First-principles data

Mn1 Sb2 Yb1 (space group P4/nmm, No. 129), parallel spin configuration by r2SCAN (remark: 4f moments left out) → electronic density of states near the Fermi level (within about 0.4 eV) 0.350 states/eV per atom, near-EF spin polarization -45.54 %, maximum local spin moment 4.018 Bohr magnetons [observed: Mn1 Sb2 Yb1 (orthorhombic Pnma): ordered moment 3.17 μB (single crystal, for Mn, single-crystal neutron diffraction)]
Li2 Pd1 Sr1 (space group Cmcm, No. 63) by HSE06 → formation energy from the elements -0.4 eV/atom
Ni1 V1 (space group P4/mmm, No. 123), -1% uniaxial strain parallel to [001] by PBEsol → V/N 11 A^3/atom
Cd1 Cl6 Mn1 Na2 (space group R3, No. 146) by PET-OMat-S (machine-learned potential) → incompressibility 32 GPa
TaVW2C3 (space group R3m) by PBEsol → electronic density of states near the Fermi level (within about 0.2 eV) 0.452 states/eV per atom
Mo1 S6 Se2 Sn3 (space group C2/m, No. 12), under 3 GPa pressure by r2SCAN → unit cell dimension a 12.52 Å, lattice constant b 7.347 Å, unit-cell edge length c 7.190 Å, D_calc 4.927 g/cm^3, mean nearest-neighbor separation 2.504 Å, minimum first-shell coordination distance d_min of Sn 2.567 Å
Fe1 Ni4 Zn3 (space group P4/mmm, No. 123) by BEEF-vdW → formation energy from the elements -0.2 eV/atom
Cd5 Se4 Te1 (space group R3m, No. 160) by PET-MAD-S 1.6 (machine-learned potential) → incompressibility 45 GPa
Ba2 Ge2 Ni1 O7 (space group P-42_1m, No. 113) by HSE06 → net magnetization 0.2 μB/atom
Pt3 Ti2 (space group Cmcm, No. 63), +0.8% uniaxial strain parallel to [001] by PET-MAD-S 1.6 (machine-learned potential) → strain-induced change in total energy 0.692 meV atom⁻¹, applied uniaxial stress (σ > 0 for tension) 1.808 GPa
Mo2 S5 Se3 Ta2 (space group P3m1, No. 156), under 3 GPa pressure by rev-vdW-DF2 → calculated band gap Eg 0.0 eV
Li1 Lu1 Rh1 Sb1 (space group F-43m, No. 216), lattice fixed to that of LiScRhSb by r2SCAN → mh* (harmonic average over directions) 0.262 m₀, isotropic shear modulus μ (Hill approximation) 70.14 GPa, modulus of elasticity (Hill average) 180.8 GPa, second-order elastic constant C11 204.8 GPa, second-order elastic constant C12 111.4 GPa
Sn4S3Se (space group Pmm2) by TASK → calculated lowest direct bandgap 1.427 eV [observed: SnS0.75Se0.25 (alloy, orthorhombic, Pnma): smallest direct gap 1.2 eV (film, UV-Vis transmission)]
Ge1 In1 Mn1 (space group I4mm, No. 107) by PBEsol+SOC → calculated band gap Eg 0.0 eV
C1 Cr1 N5 Nb1 W4 (space group Pm, No. 6) by PBEsol → V/N 10 A^3/atom
Co3 Fe1 Sc2 (space group R-3m, No. 166) by r2SCAN → V/N 14 A^3/atom
Ni1 Os2 W1 (space group P4/mmm, No. 123) by r2SCAN → electronic density of states near the Fermi level (within about 0.2 eV) 0.421 states/eV per atom, mean Fermi velocity ⟨vF⟩ 6.111 10⁵ m/s, isotropic shear modulus μ (Hill approximation) 183.3 GPa, modulus of elasticity (Hill average) 466.1 GPa, second-order elastic constant C11 541.5 GPa, second-order elastic constant C12 200.9 GPa
Al1 O3 Ti1 (space group Pnma, No. 62), -1.5% uniaxial strain parallel to [010] by PBEsol → V/N 9 A^3/atom
Hf2 Nb1 Se6 (space group C2/m, No. 12) by TM → electronic density of states near the Fermi level (within about 0.2 eV) 0.370 states/eV per atom
Ni4CuSn2Sb (space group I4/mmm) by PBEsol (remark: without LO-TO splitting) → highest optical phonon frequency at Γ 240 cm-1
C1 O2 (space group Pbcn, No. 60), under 6 GPa pressure by evGW0@r2SCAN → calculated band gap Eg 10.9 eV
Al4 As1 In1 P1 Sb3 (space group P1, No. 1), P1-ordered, unlike-pair fraction 60% by MS1 → calculated band gap Eg 1.1 eV
magnetite (Fe3O4) (space group Fd-3m, No. 227), [110]–[001] shear strain: +4.5% by HSE06 → maximum local spin moment 4.129 Bohr magnetons [observed: unstrained Fe3O4 (Fd-3m): ordered moment 3.82 μB (single crystal, for Fe, 298 K, A (tetrahedral) site, 1.2% Ti, room temperature uncertain)]
Co1 Ga4 La2 Ru3 (space group P-4m2, No. 115) by HSE12s → electronic density of states near the Fermi level (within about 0.2 eV) 0.390 states/eV per atom
Al1 Co1 Mn1 Pt1 (space group F-43m, No. 216), biaxially strained by +1% in the (110) plane, cell otherwise fixed by SevenNet-l3i5 (machine-learned potential) → strain-induced change in total energy 3.020 meV atom⁻¹, average in-plane stress (tensile positive) 3.530 GPa
Cd1 Mg1 Pb2 S6 Sn2 (space group C2, No. 5) by PET-OMAD-S (machine-learned potential) → V/N 23 A^3/atom
Cd1 O3 Zn2 (space group P3m1, No. 156), biaxially strained by +2.25% in the (10-10) plane, cell otherwise fixed by BEEF-vdW → calculated band gap Eg 0.0 eV
Ca3 Ni4 Sr1 (space group P3m1, No. 156) by r2SCAN+rVV10 → V/N 25 A^3/atom
Nb1 Sb1 V2 (space group Cmcm, No. 63) by LDA → electronic density of states near the Fermi level (within about 0.2 eV) 0.889 states/eV per atom
Sc8AsPBi6 (space group Immm), +1% biaxial strain in the (100) plane by BEEF-vdW → electronic density of states near the Fermi level (within about 0.4 eV) 0.318 states/eV per atom, strain-induced change in total energy 1.749 meV atom⁻¹, average in-plane stress (tensile positive) 1.031 GPa
Ca2 Mn1 N3 (space group P-1, No. 2) by PET-OMat-S (machine-learned potential) (remark: without LO-TO splitting) → highest optical phonon frequency at Γ 816 cm-1
Sc2Sb2Se3Te3 (space group Imm2) by r2SCAN → electronic density of states near the Fermi level (within about 0.2 eV) 0.472 states/eV per atom